compound  space group  system  functional  remark  result  observed
rubidium silver fluoride RbAgF$_3$  Pm$\bar{3}$m  +1% uniaxial strain along [111], other dimensions held  r²SCAN  without LO-TO splitting  top zone-centre optical mode 431 cm⁻¹  unstrained RbAgF3 (tetragonal distorted perovskite, I4/mcm): highest zone-centre phonon = 477 cm⁻¹ (powder, 300 K, Raman)
Ni-Zn-Sn compound NiZnSn$_2$  P$\bar{3}$m1  -  PET-OMat-S (machine-learned potential)  without LO-TO splitting  top zone-centre optical mode 223 cm⁻¹  -
Ge1 Si3 Ti2  C222  -  WC  -  density of states N(E) averaged over approximately E$_F$ ± 0.4 eV 0.370 states/eV per atom  -
WMoS2Te2  P-6m2  at 4 GPa  MACE-MPA-0+D3(BJ) (machine-learned potential)  -  mean atomic volume 19.3 Å³ per atom  -